Calculated properties

Q: What does r2SCAN give for DyZr3Ir2 in Fd-3m?
A: The shear modulus μ is 32 GPa and the Young's modulus is 87 GPa.

Q: What does r2SCAN+rVV10 give for Th₅Ge₄Te in Immm, No. 71?
A: The shear modulus μ is 49 GPa and the Young's modulus is 125 GPa.

Q: What does r2SCAN+U+rVV10 give for Fe₃Co₃Li₄Sb₂O₁₆ in P1, No. 1?
A: The shear modulus μ is 74 GPa and the Young's modulus is 191 GPa.

Task: estimate the r2SCAN+U result for Zr₃Ni₃₄O₄₀ in I4/mmm, No. 139.
Answer: shear modulus μ 94 GPa and Young's modulus 242 GPa

Task: estimate the r2SCAN result for B2 AlRu.
Answer: shear modulus μ 116 GPa and Young's modulus 297 GPa
In the lab, it shows a shear modulus of 106 GPa (polycrystal, experimental column of Table 8) and a Young's modulus of 271 GPa (polycrystal, experimental column of Table 8).

Task: estimate the r2SCAN+rVV10 result for SnIn₂CdP₄ in I-42m, No. 121.
Answer: shear modulus μ 32 GPa and Young's modulus 84 GPa

Task: estimate the r2SCAN+U result for CrTiTaO6 in P42nm.
Answer: shear modulus μ 114 GPa and Young's modulus 295 GPa

Q: What does r2SCAN give for ordered Hf₀.₈₇₅Zr₀.₁₂₅O₂ in P-1, No. 2?
A: The shear modulus μ is 102 GPa and the Young's modulus is 262 GPa.